{"compound": "SnGeN2", "space_group": "Ima2", "system": "+1.5% biaxial strain in the (010) plane", "method": "PBE", "orientationally averaged effective hole mass (harmonic average) [m_e]": 0.662, "energy relative to the unstrained structure [meV atom⁻¹]": 4.240, "mean in-plane stress (negative in compression) [GPa]": 3.253}
{"compound": "HfW2MoN4", "space_group": "P-6m2", "system": "+0.5% uniaxial strain along [0001]", "method": "SevenNet-l3i5 (machine-learned potential)", "cell volume per atom [A^3/atom]": 10.7}
{"compound": "monoclinic Br2Cl3F3", "space_group": "Cm", "system": "-3.6% uniaxial strain along [010]", "method": "LDA", "remark": "doubtful: it relaxed to a cell whose proportions differ from the given one's by over 8%", "orientationally averaged effective hole mass (harmonic average) [m_e]": 2.483, "energy relative to the unstrained structure [meV atom⁻¹]": 2.232, "uniaxial stress (tension positive) [GPa]": -1.077}
{"compound": "tetragonal Hg2ClI", "space_group": "I4mm", "system": "+2% uniaxial strain along [110]", "method": "LDA", "lowest ω_opt(Γ) (< 0 if imaginary) [cm-1]": 22.31}
{"compound": "copper(II) selenide", "system": "two-dimensional crystal", "method": "LDA", "remark": "without LO-TO splitting", "highest phonon wavenumber at q = 0 (without LO–TO splitting) [cm-1]": 237}
{"compound": "rhombohedral Mg2SnGeO6", "space_group": "R3", "system": "+0.75% shear strain between [0001] and [11-20]", "method": "RPBE+D3", "remark": "doubtful: it includes the strain energy of another functional's geometry", "energy relative to the unstrained structure [meV atom⁻¹]": 0.134}
{"compound": "trigonal W4S3Se5", "space_group": "P3m1", "system": "+1.5% uniaxial strain along [0001]", "method": "r2SCAN+D3(BJ)", "orientationally averaged effective hole mass (harmonic average) [m_e]": 0.864, "energy relative to the unstrained structure [meV atom⁻¹]": 0.580, "uniaxial stress (tension positive) [GPa]": 0.709}
{"compound": "bcc magnesium", "method": "r2SCAN", "density of states within about 0.2 eV of the Fermi energy [states/eV per atom]": 0.398, "average v_F [10⁵ m/s]": 11.28}
{"compound": "tin selenide", "system": "two-dimensional crystal, on the lattice of GeSe", "method": "HSE06@PBE", "ionisation energy [eV]": 4.36}
{"compound": "monoclinic cadmium zinc oxide (CdZnO2)", "space_group": "Cm", "system": "on the lattice of MgZnO2", "method": "BLYP", "calculated minimum direct band gap [eV]": 0.451}
{"compound": "tetragonal scandium yttrium nitride (ScYN2)", "space_group": "P4/mmm", "system": "on the lattice of ScInN2", "method": "HSEsol", "remark": "doubtful: the step to a band edge, which was taken from another method's bands, may not hold here", "calculated E_gap [eV]": 0.78}
{"compound": "half-Heusler LuAuSn", "system": "-1.6% uniaxial strain along [001]", "method": "PBE", "cell volume per atom [A^3/atom]": 24.3, "measured": "unstrained LuAuSn (F-43m): volume 23.58 Å³/atom (diffraction)"}